Simulation summary

rhombohedral NaIrF6 (R-3, No. 148)
functional: hybrid DFT (HSE06)
calculated energy gap: 1.99 eV

orthorhombic SrB4S7 (Pmn2_1, No. 31)
functional: hybrid DFT (HSE06)
calculated energy gap: 3.87 eV

orthorhombic MnV2O5 (Cmcm, No. 63)
functional: hybrid DFT (HSE06)
calculated energy gap: 2.34 eV

MgAl2O4 spinel (Fd-3m)
functional: hybrid DFT (HSE06)
calculated energy gap: 7.21 eV

orthorhombic Cs2PdAs2 (Cmcm, No. 63)
functional: hybrid DFT (HSE06)
calculated energy gap: 0.00 eV

orthorhombic ordered Sn0.5Ge0.5O2 (Cmmm, No. 65)
functional: DFT (PBEsol)
calculated energy gap: 0.96 eV

orthorhombic LaFeC2 (Amm2, No. 38)
functional: DFT (r2SCAN)
calculated energy gap: 0.00 eV

SbSe2 (C2/m)
functional: hybrid DFT (HSE06)
calculated energy gap: 0.99 eV

PuSn3 (Pm-3m)
functional: DFT (r2SCAN)
calculated energy gap: 0.00 eV

rhombohedral Ge2Te3 (R-3m, No. 166)
functional: hybrid DFT (HSE06)
calculated energy gap: 0.00 eV

monoclinic Sr3CaSi4O12 (C2, No. 5)
functional: hybrid DFT (HSE06)
calculated energy gap: 6.20 eV

IrAsTe (P213)
functional: hybrid DFT (HSE06)
calculated energy gap: 1.48 eV

cubic Pb7SiTe8 (Fm-3m, No. 225)
functional: hybrid DFT (HSE06)
calculated energy gap: 0.85 eV

monoclinic Cu2Ga2Te3S (C2, No. 5)
functional: HSE06+D3
calculated energy gap: 1.65 eV

triclinic ordered Sb2Se2.25S0.75 (P-1, No. 2)
functional: r2SCAN+rVV10
calculated energy gap: 1.15 eV

orthorhombic CsAuTe (Pmma, No. 51)
functional: HSE06+D3
calculated energy gap: 1.76 eV

orthorhombic potassium aurate (Pmmm, No. 47)
functional: hybrid DFT (HSE06)
calculated energy gap: 2.87 eV

monoclinic LiCdCl3 (C2/m, No. 12)
functional: hybrid DFT (HSE06)
calculated energy gap: 5.18 eV

orthorhombic Ge3Se4 (P2_12_12_1, No. 19)
functional: hybrid DFT (HSE06)
calculated energy gap: 1.04 eV

Ba2YNbO6 (Fm-3m)
functional: hybrid DFT (HSE06)
calculated energy gap: 4.50 eV
lab value: band gap 3.8 eV (powder, diffuse reflectance)

monoclinic LiCaAlN2 (P2_1/c, No. 14)
functional: hybrid DFT (HSE06)
calculated energy gap: 4.02 eV

Cu3PS4 (Pmn21)
functional: hybrid DFT (HSE06)
calculated energy gap: 2.26 eV

langasite-type La3Ga5ZrO14
functional: DFT (r2SCAN)
calculated energy gap: 4.52 eV

Co3Ni (P63/mmc)
functional: DFT (r2SCAN)
calculated energy gap: 0.00 eV

orthorhombic CaAlO(BO3) (Ccc2, No. 37)
functional: hybrid DFT (HSE06)
calculated energy gap: 6.59 eV

tetragonal SrCl2F8 (I422, No. 97)
functional: hybrid DFT (HSE06)
calculated energy gap: 5.41 eV

trigonal SrCa2MgSi2O8 (P-3, No. 147)
functional: hybrid DFT (HSE06)
calculated energy gap: 6.81 eV

tetragonal Cd3BeS4 (I-42m, No. 121)
functional: hybrid DFT (HSE06)
calculated energy gap: 2.71 eV

orthorhombic Sr2CuF6 (Cmce, No. 64)
functional: r2SCAN+U
calculated energy gap: 2.75 eV

orthorhombic Fe2Ir (Cmcm, No. 63)
functional: DFT (r2SCAN)
calculated energy gap: 0.00 eV

α-Hg3S2Cl2 (I213)
functional: hybrid DFT (HSE06)
calculated energy gap: 3.15 eV
lab value: band gap 2.56 eV (indirect)

monoclinic aluminum niobate (C2/m, No. 12)
functional: hybrid DFT (HSE06)
calculated energy gap: 4.67 eV